r²SCAN+D3(BJ) run on YCI [C2/m] finished: theoretical energy band gap = 0.00 eV [experiment: band gap 0 eV (a metal, no gap)]
DFT-PBEsol run on Li3Al2GaO6 [C2/m] finished: theoretical energy band gap = 5.16 eV
r²SCAN+rVV10 run on GeSb2S2Te2 [R3m], isolated sheet, 1L nanosheet finished: theoretical energy band gap = 1.02 eV
DFT-HSE06 run on In3P2As [I-4m2], (100)-oriented surface, 4.3 Å thick layer finished: theoretical energy band gap = 2.37 eV
DFT (LDA) run on YSc2In2N5 [Imm2], (010)-oriented surface, 9.2 Å thick layer finished: theoretical energy band gap = 0.94 eV
PBE+D3(BJ) run on Na2S (sodium monosulfide) [Fm-3m], (110)-oriented surface, 6.8 Å thick layer finished: theoretical energy band gap = 2.11 eV
DFT (LDA) run on NiSiAs [F-43m] finished: theoretical energy band gap = 0.00 eV
PBE+D3 run on InGaS3 [Cm], (010)-oriented surface, 3.8 Å thick layer finished: theoretical energy band gap = 2.22 eV [experiment: bulk InGaS3 (P61): band gap 2.73 eV (imaging spectroscopic ellipsometry)]
DFT-r2SCAN run on SnGe [P21/m], (010) surface, 8.8 Å film, hydrogen-capped finished: theoretical energy band gap = 0.83 eV
DFT (LDA) run on LiNbO3 (lithium metaniobate), slab model of the (10-11) surface, film thickness ~9 Å finished: theoretical energy band gap = 3.55 eV
PBE0@PBE run on α-quartz GeO2 [P3221], (0001) surface, 5.7 Å film finished: theoretical energy band gap = 4.38 eV [experiment: bulk GeO2 (hexagonal, quartz type, P3121): band gap 6.6 eV]
HSE06@PBE run on KLiAu2S2 [Amm2], (010)-oriented surface, 8.8 Å thick layer (remark: doubtful: the cells may differ in a second way, such as a distortion that only some of them made, so their differences needn't come from the stated change) finished: theoretical energy band gap = 2.85 eV
PBE0@PBE run on BaSeO3 (barium selenite) [P2_1/m], (100)-oriented surface, 8.9 Å thick layer finished: theoretical energy band gap = 5.89 eV
PBE0@PBE run on AlAs (aluminium arsenide) [I-4m2] finished: theoretical energy band gap = 2.72 eV [experiment: AlAs (zincblende, F-43m): band gap 2.15 eV (298 K)]
optB88-vdW run on HfZrTi6N8 [P2/m] finished: theoretical energy band gap = 0.00 eV
PBEsol0 run on InGaAl2AsSb3 [Pm] finished: theoretical energy band gap = 1.30 eV